Simulation summary

orthorhombic PdS2 (Pbca) | HSEsol | calculated band gap: 1.26 eV; vs experiment: band gap = 0.7 eV